DFT results

With r2SCAN, we obtain for Hf1 Nb1 O6 Y1 in P-31c a volume of 13 Å³ per atom. With SOGGA, we obtain for rutile VO2 in P42/mnm a density of states within about 0.2 eV of the Fermi level of 0.503 states/eV per atom, a spin polarisation near the Fermi level of 80.74 % and a largest spin moment on one atom of 1.011 μB. Calculations on Nb (-1.5% axial strain in the [001] direction) with GFN1-xTB (tight binding) yield an energy relative to the unstrained cell of 0.884 meV/atom and a uniaxial stress, positive in tension of -1.329 GPa. Calculations on Mg3 S4 Te1 Zn2 in P1 with PBEsol yield a longitudinal speed of sound in a polycrystal of 5.088 km/s, a transverse speed of sound in a polycrystal of 2.487 km/s and an elastic Debye temperature of 293.2 K. Calculations on ordered AlW₀.₅Mo₀.₅ in P4mm with r2SCAN yield a resistivity times mean free path, ρλ (in the basal plane) of 11.38 10⁻¹⁶ Ω m² and a resistivity times mean free path, ρλ (along c) of 26.78 10⁻¹⁶ Ω m². With GW (G₀W₀@PBE), we obtain for As1 In3 P2 in P3m1 a theoretical smallest direct gap of 0.669 eV. Experimentally, ZnGeAs2 (I-42d) has a volume of 22.40 Å³/atom (diffraction). With PBEsol+D3(BJ), we obtain for chalcopyrite ZnGeAs2 in I-42d a volume of 22 Å³ per atom. With PBEsol, we obtain for Cd1 Cu4 O6 Zn1 in Pmm2 a density of 6.715 g/cm³, a mean distance to the nearest neighbour of 1.936 Å, a lattice constant b of 9.747 Å and a mean distance from the Zn site to its 6 nearest neighbours of 2.196 Å. With PBEsol, we obtain for Rb3 Sb1 Te3 in R3m (fixed Cs₃SbTe₃ cell) a mean distance to the nearest neighbour of 3.161 Å and a mean distance from the Rb site to its 7 nearest neighbours of 3.885 Å. Calculations on ZrAgZn in P-6m2 with SevenNet-0 (machine-learned potential) yield a volume of 19 Å³ per atom. Calculations on Bi2 Br2 S1 Te1 in P3m1 with LDA (remark: without LO-TO splitting) yield a top optical phonon of 246 cm⁻¹. Calculations on Al1 F6 Li1 Rb2 in Fm-3m with HSE12 yield a theoretical band gap of 10.6 eV. Calculations on Co4 Nb1 Si4 Ta3 in P-43m with LDA yield a hole mass (harmonic mean over directions) of 0.604 m_e, a shear modulus (Hill average) of 122.0 GPa, a Young's modulus (Hill average) of 310.5 GPa, a highest zone-centre vibration of the computed cell of 382.4 cm⁻¹, an energy of mixing from NbCoSi and TaCoSi in the F-43m structure of -0.210 meV/atom and a Poisson's ratio (Hill average) of 0.273. With r2SCAN, we obtain for In3 Sc3 Si2 Zn1 in P-62m an energy of formation of -0.4 eV per atom. Calculations on LaGeN2F in Cmcm (-0.8% uniaxial strain along [100]) with PBEsol (remark: without LO-TO splitting) yield a top optical phonon of 955 cm⁻¹. With PET-OMat-S (machine-learned potential), we obtain for Al4 As4 Hg1 Se1 in R3m a bulk modulus of 62 GPa. With optB88-vdW, we obtain for Nb1 Ru3 in P6₃/mmc a density of states within about 0.2 eV of the Fermi level of 1.392 states/eV per atom. With r2SCAN, we obtain for Ag1 Ba1 S2 Te1 Y1 in Cmcm (remark: doubtful) a mean electronic relative permittivity of 6.077 and a long-wavelength refractive index (mean over directions) of 2.465. With DD-PBE0, we obtain for Sr2PbO4-type Cd₂SnO₄ a theoretical band gap of 2.4 eV. With PBEsol, we obtain for Al1 C2 Ti1 in P-6m2 a transverse speed of sound in a polycrystal of 4.124 km/s and an elastic Debye temperature of 609.9 K. With HSE06, we obtain for Ge2 Pd2 Y1 in I4/mmm (+1% axial strain in the [100] direction) (remark: without LO-TO splitting) a top optical phonon of 266 cm⁻¹. Calculations on Ge1 O4 Zr1 in I4₁/amd ((001) biaxial strain, ε = -0.5%) with PBEsol yield an energy relative to the unstrained cell of 0.634 meV/atom and a mean in-plane stress, positive in tension of -1.735 GPa. Calculations on SnBr2 in C2/m (on the lattice of SnCl2) with r2SCAN+rVV10 (remark: without LO-TO splitting) yield a top optical phonon of 177 cm⁻¹. With PBEsol+SOC, we obtain for Mn2 Pb2 S3 Te1 in Pm a net moment of 0.0 μB per atom.